bcc Mo (uniaxial strain ∥ [110]: +1%) was studied in DFT (PBEsol), where its volume equals 15.4 Å³/atom. When unstrained Mo (Im-3m) is measured, the volume is 15.57 Å³/atom (diffraction).
Within SevenNet-l3i5 (machine-learned potential), rhombohedral Hf2TaTi3N6 in R32, #155 is found to have a volume of 10.5 Å³/atom.
rhombohedral MgPb4S5 in R3m, #160 was studied in mBEEF, where its volume equals 32.2 Å³/atom.
rhombohedral Ga2Al2As3Sb in R3m, #160 was studied in r2SCAN meta-GGA, where its volume equals 24.3 Å³/atom.
Within HSE06 hybrid DFT, cubic KAgGeCl6 in F-43m, #216 is found to have a volume of 25.2 Å³/atom.
cubic TiRh2In in Fm-3m, #225 was studied in HISS, where its volume equals 15.2 Å³/atom.
HCl in Cmc21 (at 1 GPa) was studied in r²SCAN+D4, where its volume equals 16.8 Å³/atom. As measured, HCl (Cmc21) at ambient pressure has a volume of 19.77 Å³/atom (diffraction).
Within r2SCAN meta-GGA, trigonal Ge2Si in P-3m1, #164 is found to have a volume of 21.8 Å³/atom.
Within BEEF-vdW, Al6CuNi5 in Immm is found to have a volume of 14.5 Å³/atom.
Within r²SCAN+rVV10, Sc2CH2 in P-3m1 (+0.5% biaxial strain in the (0001) plane) is found to have a volume of 10.8 Å³/atom.
cubic BaMoO3 (uniaxial strain ∥ [001]: +0.5%) was studied in LAK, where its volume equals 13.7 Å³/atom.
Within MS2, tetragonal BaSrCa2P2O in I4mm, #107 is found to have a volume of 24.5 Å³/atom.